According to GGA-PBEsol, an AgFRaS(100) slab (space group P4/nmm) (4.3 Å film) has an ionization potential of 3.97 eV.
At the r2SCAN+rVV10+SOC level, a neutral Ta vacancy (4-fold site) in T2-Ta5B2Si (space group I4/mcm) (32-atom cell) shows a density of states within about 0.4 eV of the Fermi level of 0.287 states/eV per atom.
According to r²SCAN, an As substitutional on Sn (As_Sn) in Zr-Ir-Sn compound Zr6IrSn2 (space group P-62m) (1 in 6) has a substitution energy of -1.29 eV.
At the r²SCAN level, Br substituting for O in Ba2OTe (space group P4/nmm) (1 in 8) (remark: doubtful) shows a substitution energy of 3.20 eV.
According to optPBE-vdW, AsBiIn4PSb (space group Pm) has a shear modulus (Hill average) of 17.90 GPa, a Young's modulus (Hill average) of 46.69 GPa, a highest zone-centre vibration of the computed cell of 252.9 cm⁻¹, an energy of mixing from In4PAsSb2 and In4PAsBi2 in the Amm2 structure of 1.896 meV/atom, a Poisson's ratio (Hill average) of 0.304 and a longitudinal speed of sound in a polycrystal of 3.377 km/s.
At the WC level, a sheet of RuS (remark: doubtful) shows a work function of 4.70 eV.
At the r²SCAN level, Sc substituting for Pt (10-fold site) in Pt3Ge2 (space group Cmcm) (1 in 18) shows a lattice constant a of 3.488 Å, a lattice constant b of 12.36 Å, a lattice constant c of 7.602 Å, a mean distance from the doped site to its 10 nearest neighbours of 2.812 Å and a change in volume per atom of 1.082 %.
According to r²SCAN, the Fe-Ir compound Fe7Ir (space group P4/mmm) has a lattice constant a of 4.109 Å and a lattice constant c of 5.782 Å.
According to GGA-PBEsol, a P substitutional on S (P_S) (site 3 of 3) in Y3NiAlS7 (yttrium nickel aluminum sulfide) (space group P63) (1 in 14) (remark: doubtful: two programs disagree under PBEsol) has a theoretical widest gap near the Fermi level of 0.761 eV and a theoretical gap between filled and empty levels of 0.000 eV.
At the HSE06 level, Hg4Pb4SSe7 (space group P3m1) shows a density of 7.747 g/cm³, a mean distance to the nearest neighbour of 2.712 Å, a lattice constant a of 8.634 Å, a lattice constant c of 7.359 Å, a mean distance from S to its 3 nearest neighbours of 2.609 Å and a mean distance from Se to its 3 nearest neighbours of 2.770 Å.
According to SG4, a K2NiF4-type Ca2O4Si(100) slab (7.1 Å film) has an ionization potential of 3.95 eV.
According to HSE06+D3, a sheet of orthorhombic As2Si (2 layers) has a cleavage energy of 0.25 J/m².
According to r²SCAN, a neutral Ba vacancy in Ba2Ag2AsSb (space group P-6m2) (24-atom cell, from the pure elements) (remark: doubtful) has a defect formation energy of 4.21 eV.
At the r²SCAN level, BCGa2Nb4 (space group P-31m) shows a density of 7.509 g/cm³, a mean distance to the nearest neighbour of 2.351 Å, a lattice constant a of 5.480 Å, a lattice constant c of 13.62 Å, a mean distance from C to its 6 nearest neighbours of 2.190 Å and a mean distance from B to its 6 nearest neighbours of 2.227 Å.
According to rVV10, In substituting for Mo (next to 3 S and 3 Se) in W2Mo2S5Se3 (space group Cm) (1 in 4) has a lattice constant a of 26.04 Å, a lattice constant b of 3.322 Å, a lattice constant c of 5.791 Å, a mean distance from the doped site to its 6 nearest neighbours of 2.648 Å and a change in volume per atom of 3.613 %.
According to GGA-PBEsol, the (100) surface of Pd5In2Ge (palladium indium germanide) (space group Pbam) (14.0 Å film) has a surface energy of 1.17 J/m².
According to vdW-DF-C09, AlMo6 (space group C2/m) has a density of states within about 0.4 eV of the Fermi level of 0.670 states/eV per atom.
According to GGA-PBEsol, a neutral Ti-on-Ca antisite in CaPbTi2O6 (space group Amm2) (40-atom cell, from the pure elements) has a defect formation energy of 2.74 eV.
At the GGA-PBEsol level, the (10-10) surface of CaZnSn (space group P63mc) (4.0 Å film) shows a density of states within about 0.2 eV of the Fermi level of 0.441 states/eV per atom.
According to GGA-PBEsol, a Cr substitutional on Cd (Cr_Cd) in CdP2Si chalcopyrite (1 in 10) has a net spin moment of the cell of 4 μB and a largest spin moment on one atom of 3.152 μB.
At the GGA-PBEsol level, the neutral Sn vacancy (V_Sn) in Ca3AuSn3Ge2 (calcium gold tin germanide) (space group P31m) (27-atom cell) shows a density of states within about 0.4 eV of the Fermi level of 0.381 states/eV per atom.
According to PBEsol+SOC, the (10-10) surface of WNi2 (space group P6/mmm) (3.5 Å film) has a density of states within about 0.2 eV of the Fermi level of 1.351 states/eV per atom, a largest spin moment on one atom of 0.580 μB and a largest orbital moment on one atom, in size of 0.050 μB.
According to GGA-PBEsol, the Ir-Co-Ga compound IrCoGa2 (space group P4/mmm) has a net moment of 0.06 μB per atom.
At the LDA level, a CaGeO3(001) slab (space group C2/c) (8.0 Å film) shows a theoretical band gap of 2.09 eV.
According to mBEEF, an AgGaSTe(010) slab (space group Cc) (12.7 Å film) has an ionization potential of 5.77 eV.
At the optB88-vdW level, a Hf substitutional on Sc (Hf_Sc) in half-Heusler NiSbSc (12.5% Hf) shows a theoretical widest gap near the Fermi level of 0.359 eV and a theoretical gap between filled and empty levels of 0.000 eV. As measured, undoped NiSbSc (F-43m) has a band gap of 0.38 eV (Arrhenius fit of resistivity).
At the GGA-PBEsol level, Ga substituting for Ge in SrPdAgGe2 (space group I-4m2) (1 in 10) shows a substitution energy of 0.06 eV.
According to MACE-MPA-0 (machine-learned potential), C3OSTi6 (space group C2) has a bulk modulus of 168 GPa.
At the HISS level, an ordered Mg0.2Cd0.8Se(100) slab (space group I-4) (9.6 Å film) shows an electron affinity of 4.43 eV.
At the HSE03 level, the La-Ga compound La5Ga2 (space group Ibam) shows a density of states within about 0.4 eV of the Fermi level of 0.914 states/eV per atom.
At the HSE06 level, Hf2Bi3Sb3 (hafnium bismuth antimonide) (space group Cm) shows a theoretical band gap of 0.00 eV.
According to PBEsol+D3, a Cl substitutional on O (Cl_O) (next to 1 Cd, 2 Mg and 1 Sn) in Mg3CdSn2O8 (magnesium cadmium tin oxide) (space group Imm2) (1 in 16) has a theoretical widest gap near the Fermi level of 1.497 eV and a theoretical gap between filled and empty levels of 0.000 eV.